First-principles data

## monoclinic Sn2C3Si3 in Cm
WC results
N(E) within ~0.2 eV of EF: 0.137 states/eV per atom

## rutile niobium(IV) oxide
TPSS results
N(E) within ~0.2 eV of EF: 0.513 states/eV per atom

## C15 ZrZn2 in Fd-3m
r²SCAN results
N(E) within ~0.2 eV of EF: 1.224 states/eV per atom

## monoclinic ordered Hf0.4Ti0.6N in C2/m, -2.4% biaxial strain in the (001) plane, other dimensions held
GGA-PBEsol results
N(E) within ~0.2 eV of EF: 0.376 states/eV per atom
⟨σ∥⟩ (tension positive): -18.70 GPa

## Pd4SiGe in P-6m2
r²SCAN results
N(E) within ~0.2 eV of EF: 0.436 states/eV per atom

## tetragonal copper(I) aluminate (CuAlO2) in I-42d, +2.4% biaxial strain in the (001) plane, other dimensions held
GGA-PBEsol results
remark: doubtful
N(E) within ~0.2 eV of EF: 0.118 states/eV per atom
ΔE vs. the undeformed cell: 10.86 meV/atom

## trigonal Hf2MoN3 in P-3m1, on the lattice of Hf2ZrN3
revPBE results
N(E) within ~0.2 eV of EF: 0.479 states/eV per atom

## rhombohedral RuWN2 in R-3m
r²SCAN results
N(E) within ~0.2 eV of EF: 0.622 states/eV per atom
mean Fermi velocity ⟨vF⟩: 5.279 10⁵ m/s

## trigonal TiMo2S3Se3 in P3m1
GFN1-xTB (tight binding) results
remark: doubtful: it relaxed to a cell whose proportions differ from the given one's by over 8%
N(E) within ~0.2 eV of EF: 0.270 states/eV per atom
polycrystalline shear modulus in the Voigt-Reuss-Hill approximation: 16.34 GPa
Hill-averaged Young's modulus: 44.19 GPa
C11: 127.9 GPa
C12: 40.94 GPa
C13: 15.63 GPa

## tetragonal Fe4Co3Ni in P4/mmm
WC results
N(E) within ~0.2 eV of EF: 1.062 states/eV per atom
spin polarization near EF: -71.85 %
highest spin moment of any atom: 2.781 μ_B

## Ga2InC2 in I4/mmm
GGA-PBEsol results
N(E) within ~0.2 eV of EF: 0.433 states/eV per atom

## orthorhombic Ag3AuCu2Sn2 in Amm2
GGA-PBE results
N(E) within ~0.2 eV of EF: 0.270 states/eV per atom

## η2-AlCu in C2/m
AM05 results
N(E) within ~0.2 eV of EF: 0.212 states/eV per atom

## FeB-type hafnium monosilicide, +3% shear strain between [010] and [100]
LDA results
N(E) within ~0.2 eV of EF: 0.223 states/eV per atom
ΔE vs. the undeformed cell: 7.587 meV/atom
shearing stress: 4.950 GPa

## Ti3IrSi4 in Pm, +1% biaxial strain in the (001) plane, other dimensions held
GGA-PBEsol results
N(E) within ~0.2 eV of EF: 0.562 states/eV per atom
ΔE vs. the undeformed cell: 3.227 meV/atom
⟨σ∥⟩ (tension positive): 3.860 GPa

## α-elemental tin
revPBE results
N(E) within ~0.2 eV of EF: 0.081 states/eV per atom
polycrystalline shear modulus in the Voigt-Reuss-Hill approximation: 20.33 GPa
Hill-averaged Young's modulus: 50.81 GPa
C11: 53.12 GPa
C12: 24.16 GPa
C44: 25.52 GPa
experimental value: C11 69 GPa (inelastic neutron scattering), C12 29.3 GPa (gray tin), C44 36 GPa (gray tin (α), single crystal); Sn (β (tetragonal), I41/amd): shear modulus 20.6 GPa; Sn (β, I41/amd): Young's modulus 54 GPa